We ran r²SCAN on ZrVO3(PO4) in C2/m and found that its high-frequency dielectric constant is 3.06, its frequency of the lowest-lying optical mode is -50 cm⁻¹, its maximum phonon frequency ω_max at Γ (with NAC) is 1190 cm⁻¹, its largest principal refractive index is 1.76 and its largest principal Born effective charge of Zr is 7.80 e.

When B4COCl6 (R3m) is measured, the volume is 22.69 Å³/atom (292 K, diffraction). When B4COCl6 in R3m is calculated with HSE06+D3, the cell volume per atom is 21.7 Å^3/atom.

In experiments on AgGaSe2 (I-42d), the volume is 24.42 Å³/atom (diffraction). When AgGaSe2 (silver gallium selenide) in P-4m2 is calculated with r²SCAN+rVV10, the cell volume per atom is 24.4 Å^3/atom.

When AuSbSe in Pca2_1 is calculated with HSE06 with spin-orbit coupling, the HSE06 band gap including spin-orbit coupling is 0.46 eV, the VBM spin splitting (HSE06) is 150 meV, the HSE06 spin splitting at the conduction band minimum is 102 meV, the valley splitting energy at the top of the valence band with the HSE06 hybrid functional is 150 meV and the direct–fundamental bandgap difference ΔEg in HSE06 with SOC is 0.12 eV.

We ran r²SCAN on HfZr in Pnma and found that its cell volume per atom is 22.9 Å^3/atom.

We ran HSE06 on Ba3Sc2WO9 in P-3m1 and found that its calculated Eg (direct) is 4.06 eV, its mass density is 6.60 g/cm3 and its ΔE vs. competing phases is -43 meV atom⁻¹.

We ran a learned potential, quasi-harmonic to first order, on a structure that the potential relaxed and DFT didn't on LuFeB2 in Pnma and found that its thermal expansion coefficient along the c axis at 300 K from a machine-learned potential is 6.8 10⁻⁶/K.

We ran r²SCAN, from the optical spectrum on Y2NiGa3 in P3m1 and found that its ħω_p (Drude) is 3.03 eV.